DFT results

1. tetragonal Mn₂Pt₃ (space group I4/mmm, no. 139): PBEsol+SOC (remark: not the ground state) DOS near E_F (about ±0.2 eV) 0.844 states/eV per atom, max. atomic spin moment m_s 3.556 μB, magnitude of the largest atomic orbital magnetic moment 0.045 μB
2. rhombohedral In₃GaAsP₃ (space group R3m, no. 160): hybrid DFT (HSE06) computed smallest direct gap 0.875 eV
3. ε-indium monoselenide, -3% uniaxial strain along [0001]: DFT (LDA) total energy per atom referenced to zero strain 3.085 meV/atom, uniaxial stress (tension positive) -1.102 GPa
4. hexagonal Ta₃W₂N₅ (space group P6̄m2, no. 187): DFT (LDA) computed E_gap 0.00 eV
5. rhombohedral In₄BPSb₄ (space group R3m, no. 160): DFT (PBEsol) (remark: without LO-TO splitting) highest Γ-point phonon frequency 512 cm⁻¹
6. AuIn2 (space group Fm-3m), +0.5% biaxial strain in the (110) plane: hybrid DFT (HSE06) computed E_gap 0.00 eV; vs experiment: unstrained AuIn2 (Fm-3m): band gap = 0 eV (a metal, no gap)
7. trigonal CaHgZnS₃ (space group P3m1, no. 156): DFT (PBEsol) atomic volume 24.7 A^3/atom
8. tetragonal CsNa₂BN₂ (space group I4/mmm, no. 139): WC atomic volume 16.4 A^3/atom